{"formula": "MgCu2-type ScAl₂", "case": "(001) biaxial strain, ε = +1.5%", "xc": "DFT-PBEsol", "theoretical electronic band gap [eV]": 0.00, "expt.": "unstrained ScAl2 (C15 (Cu2Mg type), Fd-3m): band gap 0 eV (a metal, no gap)"}
{"formula": "WS3", "sg": "P4/nmm", "xc": "GFN1-xTB (tight binding)", "remark": "doubtful: it relaxed to a cell whose proportions differ from the given one's by over 8%", "theoretical electronic band gap [eV]": 0.00}
{"formula": "monoclinic BiCl₃", "sg": "C2/m", "xc": "DFT-r2SCAN", "theoretical electronic band gap [eV]": 3.50}
{"formula": "wurtzite AlAs", "sg": "P6₃mc", "xc": "GW (G0W0@PBEsol)", "theoretical electronic band gap [eV]": 2.37, "expt.": "AlAs (zincblende, F-43m): band gap 2.13 eV (300 K)"}
{"formula": "LaLuAl2O6", "sg": "R32", "case": "+2.4% biaxial strain in the (0001) plane", "xc": "DFT-r2SCAN", "theoretical electronic band gap [eV]": 5.45}
{"formula": "cubic BaZrO₃", "xc": "PBE0@PBE", "theoretical electronic band gap [eV]": 5.69, "expt.": "band gap 5.3 eV (cubic perovskite)"}
{"formula": "VS₂", "case": "2D sheet, isotropic in-plane strain of +1.6%", "xc": "DFT (LDA)", "theoretical electronic band gap [eV]": 0.00}
{"formula": "tetragonal WCu", "sg": "P4/nmm", "xc": "LDA (VWN)", "theoretical electronic band gap [eV]": 0.00}
{"formula": "trigonal BeZnO₂", "sg": "P3m1", "case": "(0001) biaxial strain, ε = -0.75%", "xc": "DFT-PBEsol", "theoretical electronic band gap [eV]": 2.05}
{"formula": "cubic HfO₂", "sg": "Fm3̄m", "xc": "HSE06@PBE", "theoretical electronic band gap [eV]": 5.62, "expt.": "HfO2 (phase not stated): band gap 5.68 eV"}
{"formula": "delta-GaSe", "xc": "HSE06@PBE", "theoretical electronic band gap [eV]": 1.55, "expt.": "GaSe (P63mc): band gap 3.5 eV (film, 1 layer, 77 K, scanning tunnelling spectroscopy)"}
{"formula": "monoclinic MgZnSi₂O₆", "sg": "C2/c", "xc": "HSE06+D3(BJ)", "theoretical electronic band gap [eV]": 5.98}
{"formula": "Ta3Mo3Al2C4", "sg": "P3m1", "xc": "DFT-PBE", "theoretical electronic band gap [eV]": 0.00}
{"formula": "trigonal NaBiTeSe", "sg": "P3m1", "case": "P3m1 ordering, 33% unlike pairs", "xc": "HSE06@PBE", "theoretical electronic band gap [eV]": 1.16}
{"formula": "D022-TiGa₃", "case": "-3% axial strain in the [110] direction", "xc": "DFT-r2SCAN", "theoretical electronic band gap [eV]": 0.00, "expt.": "unstrained TiGa3 (tetragonal, I4/mmm): band gap 0 eV (a metal, no gap)"}
{"formula": "CaLaAlO4", "sg": "I4mm", "xc": "HSE06@PBE", "theoretical electronic band gap [eV]": 4.89}
{"formula": "Mo2SSe3", "sg": "P3m1", "xc": "HSE06@PBE", "theoretical electronic band gap [eV]": 1.11}
{"formula": "trigonal Nb₃VC₃Si", "sg": "P3m1", "case": "-2% axial strain in the [11̄00] direction", "xc": "DFT-r2SCAN", "theoretical electronic band gap [eV]": 0.00}
{"formula": "tetragonal TiV₄Si₃", "sg": "I4/mcm", "case": "(001) biaxial strain, ε = +1.2%", "xc": "DFT-r2SCAN", "theoretical electronic band gap [eV]": 0.00}
{"formula": "ZnCdP₂S₆", "case": "2D sheet", "xc": "DFT-PBE", "theoretical electronic band gap [eV]": 2.04}
{"formula": "tetragonal Ba₂BiTaO₆", "sg": "P4/mmm", "xc": "HSEsol", "theoretical electronic band gap [eV]": 0.00, "expt.": "Ba2BiTaO6 (R-3): band gap 3.2 eV (film, 40 nm, optical absorption)"}
{"formula": "KNaGeF6", "sg": "F-43m", "xc": "DFT-PBE", "theoretical electronic band gap [eV]": 5.67}
{"formula": "rhombohedral BaTiO₃", "case": "(0001) biaxial strain, ε = +2%", "xc": "rSCAN", "theoretical electronic band gap [eV]": 3.13, "expt.": "BaTiO3 (P4mm): band gap 3.3 eV (n-type)"}
{"formula": "NaLi7O4", "sg": "Cm", "case": "+1% biaxial strain in the (010) plane", "xc": "DFT-PBE", "theoretical electronic band gap [eV]": 4.25}